Calculations on Hf2Ni3Si4 (Cmce) (+1% biaxial strain in the (001) plane) with GGA-PBEsol yield a cell volume per atom of 13 Å³ per atom. Calculations on NbTaLiKO6 (R3) with MACE-MPA-0 (machine-learned potential) yield a cell volume per atom of 13 Å³ per atom. Calculations on SnCd8SiGe2 (I4/mmm) with DFT-LDA yield a formation energy of 0.1 eV per atom. Calculations on YO (yttrium monoxide) (F-43m) ((110) in-plane biaxial strain of -2%) with SCAN yield a DOS within ~0.2 eV of EF of 0.726 states/eV per atom and an average Fermi velocity of 4.024 10⁵ m/s. With PET-OMAD-S (machine-learned potential), we obtain for MgPt6Li (P4/mmm) a bulk elastic modulus of 179 GPa. With GGA-PBEsol, we obtain for ordered SrGa1.5Al2.5 (P2) (ε_[001] = -1.2%, uniaxial) a cell volume per atom of 21 Å³ per atom. With PBEsol+D3, we obtain for MgSiO3 (magnesium metasilicate) (R32) (ε_[1-100] = -2.4%, uniaxial) (remark: doubtful) a hole effective mass mh* harmonically averaged over directions of 2.574 m_0. With CHGNet 0.3.0 (machine-learned potential), we obtain for FeAl (iron monoaluminide) (Pm-3m) ((001) in-plane biaxial strain of -1%) an E_strain of 1.175 meV atom⁻¹ and a half-trace of the in-plane stress tensor (compression negative) of -1.465 GPa. With GGA-PBEsol, we obtain for an atomically thin sheet of ZnGeI4 a frequency of the lowest Γ-point optical mode (negative values denote imaginary frequencies) of 39.43 cm-1. Calculations on ordered Hf0.5Zr0.5O2 (P-4m2) with PBE0 yield a calculated smallest direct gap of 6.746 eV. Calculations on Hf2SiN4 (Fd-3m) (+1% biaxial strain in the (111) plane) with r²SCAN yield a lattice parameter along the a axis of 8.665 Å, a density of 9.007 g/cm^3, a mean nearest-neighbour (NN) spacing of 1.936 Å, a minimum first-shell distance around Hf of 2.187 Å, a maximum distance from Hf to its first-shell neighbors of 2.190 Å and an out-of-plane strain ε⊥ for the (111) orientation of -0.596 %. Calculations on Cd3Pb2S4Se (Imm2) ((001) in-plane biaxial strain of +0.75%) with rev-vdW-DF2 yield a hole effective mass mh* harmonically averaged over directions of 0.892 m_0. With GGA-PBEsol, we obtain for Ga2Zr3 (P4/mbm) ((001) in-plane biaxial strain of +1.5%) an out-of-plane strain ε⊥ for the (001) orientation of -2.423 %. With GGA-PBEsol, we obtain for LiMg2Pt (Fm-3m) (-0.5% biaxial strain in the (001) plane) a cell volume per atom of 16 Å³ per atom. Calculations on NiCo2W3 (P-3m1) with vdW-DF-cx yield a calculated band gap of 0.0 eV. Calculations on hexagonal Mg2Ni (P6222) (+0.75% biaxial strain in the (10-10) plane) with SCAN yield a DOS within ~0.4 eV of EF of 0.477 states/eV per atom. With r²SCAN, we obtain for SnGeSi4 (P3m1) a formation energy of 0.1 eV per atom. Calculations on hcp Y (P63/mmc) (+2.4% biaxial strain in the (0001) plane) with r²SCAN yield a frequency of the lowest Γ-point optical mode (negative values denote imaginary frequencies) of 90.24 cm-1. Calculations on TiSiO4 (C2) with GGA-PBE (remark: doubtful) yield a conduction-band effective mass of 6.21 m_0. Calculations on a sheet of W2Se3S (-1% biaxial strain in its plane) with PET-OMAD-S (machine-learned potential) yield a frequency of the lowest Γ-point optical mode (negative values denote imaginary frequencies) of 99.03 cm-1. Calculations on HfIr3 (Pm-3m) with GGA-PBE yield a Poisson's ratio from the Hill-averaged bulk and shear moduli of 0.265, a polycrystalline longitudinal sound velocity of 4.916 km/s, a polycrystalline transverse sound velocity of 2.780 km/s and a Debye temperature (elastic) of 368.3 K. Calculations on GaInB2N4 (R3m) with GGA-PBE yield a conduction-band effective mass of 0.28 m_0. Calculations on 2H-aluminum nitride with PBEsol+D3(BJ) yield a conduction-band effective mass of 0.31 m_0. With r²SCAN, we obtain for GaPbMn6C2 (P4/mmm) (remark: doubtful: it includes the strain energy of another functional's geometry) a formation energy of 0.0 eV per atom. Calculations on Au4BaAs2 (R-3m) with GGA-PBE yield a DOS within ~0.2 eV of EF of 0.246 states/eV per atom. Calculations on Cu3CdS4 (P3m1) with WC yield a DOS within ~0.2 eV of EF of 0.660 states/eV per atom. Calculations on ordered Ta0.25Nb0.75S2 (R3m) with DFT-LDA yield a cell volume per atom of 18 Å³ per atom. With PET-OMAD-S (machine-learned potential), we obtain for In3Ga3As2Sb4 (Cm) (remark: without LO-TO splitting) a highest Γ-point phonon frequency of 224 cm-1. With DFT-LDA, we obtain for Ga4TeSeS2 (P3m1) (-3% biaxial strain in the (0001) plane, other dimensions held) an E_strain of 18.05 meV atom⁻¹ and a half-trace of the in-plane stress tensor (compression negative) of -4.387 GPa. As measured, unstrained LiTaO3 (R3c) has a volume of 10.57 Å³/atom (293 K, diffraction). Calculations on paraelectric lithium tantalate (ε_[1-100] = -2.25%, uniaxial) with GGA-PBEsol yield a cell volume per atom of 10 Å³ per atom. With GGA-PBEsol, we obtain for ZnCdMgO3 (P3m1) ((11-20) in-plane biaxial strain of +2%) (remark: doubtful) an ε(0) of 22. Experiment gives unstrained ZnSe (zinc blende, F-43m) a highest zone-centre phonon of 205 cm⁻¹ (powder, 300 K, Raman scattering). Calculations on ZnSe (zinc selenide) (P63mc) (at the lattice parameters of ZnS) with GGA-PBEsol (remark: without LO-TO splitting) yield a highest Γ-point phonon frequency of 289 cm-1.